Calculated properties

Task: estimate the DFT-LDA result for TaMo2ReS8 [P2/m, monoclinic].
Answer: volume 16.6 Å3/atom

Task: estimate the PBE+D3(BJ) result for ordered WS0.25Se1.75 [P3m1, trigonal] (uniaxial strain ∥ [1-100]: +3.6%).
Answer: volume 20.0 Å3/atom

Task: estimate the MACE-MPA-0 (machine-learned potential) result for CaSc2Si2O8 [P-3c1, trigonal].
Answer: volume 14.9 Å3/atom

Task: estimate the DFT (PBEsol) result for YAlS3 [R32].
Answer: volume 20.8 Å3/atom

Q: What does PBE+D3(BJ) give for ordered WS1.75Te0.25 [Cm, monoclinic] (uniaxial strain ∥ [100]: -0.8%)?
A: The volume is 18.4 Å3/atom.

Q: What does MACE-MPA-0 (machine-learned potential) give for MnFePtPd5 [Pmmm]?
A: The volume is 15.1 Å3/atom.

Q: What does DFT-LDA give for NbMoS3Se [P3m1, trigonal]?
A: The volume is 18.3 Å3/atom.

Measurements on TiO (Fm-3m) find a volume of 9.11 Å³/atom (diffraction).
Task: estimate the MACE-MPA-0 (machine-learned potential) result for epsilon-titanium monoxide.
Answer: volume 10.3 Å3/atom

Task: estimate the PET-OMAD-S (machine-learned potential) result for Lu3ZrS4 [Pm-3m, cubic].
Answer: volume 18.5 Å3/atom

Task: estimate the r2SCAN meta-GGA result for ordered Sc0.25In0.5Al0.25N [P3m1, trigonal].
Answer: volume 14.0 Å3/atom

Q: What does r2SCAN meta-GGA give for AlInO3 [P6_3/mmc, hexagonal]?
A: The volume is 10.9 Å3/atom.

When PbHfO3 (Pbam) is measured, the volume is 14.12 Å³/atom (diffraction).
Q: What does DFT (PBE) give for cubic PbHfO3 [Pm-3m]?
A: The volume is 14.3 Å3/atom.

Task: estimate the MACE-MPA-0 (machine-learned potential) result for Mg2HgO3 [P-3m1, trigonal].
Answer: volume 11.3 Å3/atom

In the lab, Cr2WO6 (P42/mnm) shows a volume of 10.35 Å³/atom (diffraction).
Q: What does DFT (PBEsol) give for inverse trirutile Cr2WO6 [P42/mnm] (spins alternating (100) planes)?
A: The volume is 10.2 Å3/atom.

Task: estimate the r2SCAN+D3(BJ) result for PNbS4 [I-4, tetragonal].
Answer: volume 24.4 Å3/atom

Q: What does SevenNet-l3i5 (machine-learned potential) give for AgIn3 [I4/mmm]?
A: The volume is 24.6 Å3/atom.

Task: estimate the r2SCAN meta-GGA result for ordered Sn0.25Si0.75O2 [Fmm2, orthorhombic].
Answer: volume 19.9 Å3/atom

Q: What does DFT (PBE) give for Mg2Zn2S2SeTe [P1] (-3% biaxial strain in the (001) plane)?
A: The volume is 24.1 Å3/atom.

In the lab, TlBr (Pm-3m) shows a volume of 31.52 Å³/atom (diffraction).
Task: estimate the DFT (PBE) result for cubic thallium bromide [Pm-3m, cubic].
Answer: volume 33.1 Å3/atom

Q: What does PET-OMat-S (machine-learned potential) give for Ti2ZrWSi4 [Pm, monoclinic]?
A: The volume is 15.3 Å3/atom.

Experimentally, PbTe (Fm-3m) has a volume of 33.36 Å³/atom (120 K, diffraction).
Q: What does DFT-LDA give for rock-salt PbTe [Fm-3m]?
A: The volume is 33.0 Å3/atom.

Q: What does r2SCAN meta-GGA give for TaTi3Si4 [Pmmm, orthorhombic] (+4.5% biaxial strain parallel to (001))?
A: The volume is 15.4 Å3/atom.

Q: What does r2SCAN meta-GGA give for AuAg2CuIn12 [Pmm2, orthorhombic] (-1.6% biaxial strain parallel to (100))?
A: The volume is 24.1 Å3/atom.

Q: What does rev-vdW-DF2 give for ordered WS0.5Se0.5Te [P3m1, trigonal] (+3% biaxial strain parallel to (0001))?
A: The volume is 23.3 Å3/atom.

Task: estimate the DFT (PBEsol) result for PdNiSi2 [P2_1/m, monoclinic] (+1% biaxial strain parallel to (001)).
Answer: volume 13.3 Å3/atom

Task: estimate the DFT (PBEsol) result for Cs2PbSnCl6 [P4/m, tetragonal] (uniaxial strain ∥ [110]: -2%).
Answer: volume 33.2 Å3/atom

Measurements on unstrained Sb (R-3m) find a volume of 29.96 Å³/atom (4 K, diffraction).
Task: estimate the PET-OMat-S (machine-learned potential) result for rhombohedral Sb [R-3m] (-1% biaxial strain in the (10-10) plane).
Answer: volume 31.7 Å3/atom

In the lab, TiB2 (P6/mmm) shows a volume of 8.55 Å³/atom (diffraction).
Q: What does DFT (PBEsol) give for AlB2-type titanium diboride?
A: The volume is 8.4 Å3/atom.

In the lab, Mn3O4 (I41/amd) shows a volume of 11.22 Å³/atom (diffraction).
Task: estimate the MACE-MPA-0 (machine-learned potential) result for alpha-manganese(II,III) oxide (remark: not the ground state).
Answer: volume 12.0 Å3/atom

Q: What does DFT (PBEsol) give for vacancy-ordered double perovskite cesium hafnium chloride?
A: The volume is 30.8 Å3/atom.

Q: What does DFT (PBEsol) give for cubic Laves phase SrRh2?
A: The volume is 18.5 Å3/atom.

Q: What does DFT (PBE) give for Au2CdInSn [P-6m2, hexagonal]?
A: The volume is 24.1 Å3/atom.